First-principles data

At the PBE level, TiPdZn2 (space group P4/mmm) shows an electronic density of states near the Fermi level (within about 0.2 eV) of 0.805 states/eV per atom and an average electron speed at the Fermi level of 3.465 10⁵ m/s.
According to PBEsol, PbSnTe2 (space group Pmma) (-0.5% (001) biaxial strain) (remark: doubtful) has an electronic density of states near the Fermi level (within about 0.2 eV) of 0.120 states/eV per atom.
At the PBE level, CeN2 (space group Fm-3m) (at 6 gigapascals) shows an electronic density of states near the Fermi level (within about 0.2 eV) of 0.886 states/eV per atom and an average electron speed at the Fermi level of 3.333 10⁵ m/s.
According to PBEsol, WSiC2 (space group P3m1) (+0.75% (0001) biaxial strain) has a relative change in the (0001) interplanar spacing of -0.366 %.
At the SCAN level, ordered Zn0.5Cd0.5O (space group P4/mmm) ((100) plane strained biaxially by +3.6%, remaining dimensions unchanged) shows an electronic density of states near the Fermi level (within about 0.2 eV) of 0.098 states/eV per atom, a strain energy of 29.90 meV/atom and a mean in-plane stress σ_∥ (positive = tensile) of 11.19 GPa.
According to PBEsol, CePd2Ga2 (space group P4/nmm) (+1.5% (110) biaxial strain) has a net magnetization of 0.14 μ_B/atom.
According to PET-MAD-S 1.6 (machine-learned potential), CsPt2Se3 (space group R-3m) has a mean atomic volume of 29.4 Å^3/atom.
At the PBEsol level, RuCu4Al10 (space group R-3m) (+1.6% (0001) biaxial strain) shows a relative change in the (0001) interplanar spacing of -1.189 %.
According to HSE06@PBE, BaPbSn2O6 (space group Fm-3m) has a calculated electronic band gap of 2.39 eV.
According to PBEsol, ordered Sn0.5Si4.5C (space group Cm) (ε_[010] = -1%, uniaxial) has an electronic density of states near the Fermi level (within about 0.4 eV) of 0.137 states/eV per atom and an applied uniaxial stress (σ > 0 for tension) of -1.416 GPa.
At the PBEsol level, ScInSi2O7 (space group C2) (-1% (001) biaxial strain) shows a mean atomic volume of 11.7 Å^3/atom.
At the PET-OMat-S (machine-learned potential) level, Ge2Sc2S2Te3 (space group Cm) (remark: without LO-TO splitting) shows a top zone-centre optical mode of 264 cm-1.
Measurements on SnSb (Fm-3m) find a = 6.13 Å (NaCl type) and a density of 6.94 g/cm³ (B1). According to PBEsol, rock-salt tin antimonide has a cell parameter a of 6.090 Å, a ρ of 7.073 g/cm3, an avg. NN distance r_NN of 3.045 Å, a smallest first-neighbour distance of tin of 3.045 Å and a longest center-to-vertex distance in the Sn coordination polyhedron of 3.045 Å.
In the lab, ZnO (P63mc) shows a band gap of 3.2 eV (300 K). At the GW (G0W0@PBE) level, rock-salt zinc oxide shows a calculated minimum direct energy gap of 3.156 eV.
According to PBE, SrHgBi (space group P6_3/mmc) has a calculated electronic band gap of 0.00 eV.
At the PET-OMat-S (machine-learned potential) level, CuNi3Sn2Bi (space group Cm) (ε_[001] = +1%, uniaxial) shows a mean atomic volume of 17.5 Å^3/atom.
In experiments on unstrained Si3N4 (P31c), the optical gap is 5.6 eV (powder, diffuse reflectance edge). According to GFN1-xTB (tight binding), alpha-silicon nitride (+0.5% (0001) biaxial strain) has a calculated minimum direct energy gap of 5.086 eV.
According to CHGNet 0.3.0 (machine-learned potential), FeCoB2 (space group Pmn21) (-1.5% uniaxial strain along [010]) has a mean atomic volume of 7.8 Å^3/atom.
At the r2SCAN level, BiFeAl2O6 (space group R3) (remark: not the ground state) shows a calculated electronic band gap of 1.36 eV.
At the r2SCAN level, KAg4In6 (space group P-6m2) shows an electronic density of states near the Fermi level (within about 0.4 eV) of 0.301 states/eV per atom.
At the r2SCAN level, hafnium germanate (HfGeO4) (space group Cmmm) shows a lowest optical phonon frequency at Γ (imaginary shown as negative) of 141.2 cm-1.
According to r2SCAN+D3(BJ), Ag3Cu3Sn2 (space group Pm) has a calculated electronic band gap of 0.00 eV.
When unstrained WSe2 (P63/mmc) is measured, the volume is 20.26 Å³/atom (diffraction). At the GFN1-xTB (tight binding) level, 2H-tungsten diselenide (-0.75% (0001) biaxial strain) shows a mean atomic volume of 18.6 Å^3/atom.
At the PET-OMAD-S (machine-learned potential) level, Ta3W2Pt5 (space group P4/mmm) (-2.25% (001) biaxial strain) shows a strain energy of 26.74 meV/atom and a mean in-plane stress σ_∥ (positive = tensile) of -12.71 GPa.
At the LDA level, Ge2Ga2S5 (space group P-3m1) shows an electronic density of states near the Fermi level (within about 0.2 eV) of 0.133 states/eV per atom.
According to GFN1-xTB (tight binding), Ti4CN (space group I-4m2) (ε_[100] = -2%, uniaxial) has a mean atomic volume of 12.4 Å^3/atom.
At the r2SCAN+D3(BJ) level, W2SeTe3 (space group Pm) shows a mean atomic volume of 24.9 Å^3/atom.
According to PET-OMat-S (machine-learned potential), HfVO4 (space group I4_1md) has a mean atomic volume of 11.5 Å^3/atom.
At the GW (G0W0@LDA) level, GeSnO3 (space group Amm2) (at 7.5 gigapascals) shows a calculated electronic band gap of 3.18 eV.
In experiments on unstrained Al2O3 (θ, C2/m), the band gap is 7.4 eV. At the mBJ level, θ-alumina (ε_[001] = +2%, uniaxial) shows a calculated electronic band gap of 6.41 eV.
According to r2SCAN, HfSiS (space group P4/nmm) has a stiffness matrix element C44 of 98.20 GPa, a ν_H of 0.216, a polycrystalline P-wave velocity of 5.848 km/s, a S-wave velocity of the polycrystalline material of 3.518 km/s and a Θ_D (elastic) of 453.9 K.
At the LDA level, Ta4Co7Cu (space group C2/m) shows an electronic density of states near the Fermi level (within about 0.4 eV) of 1.348 states/eV per atom.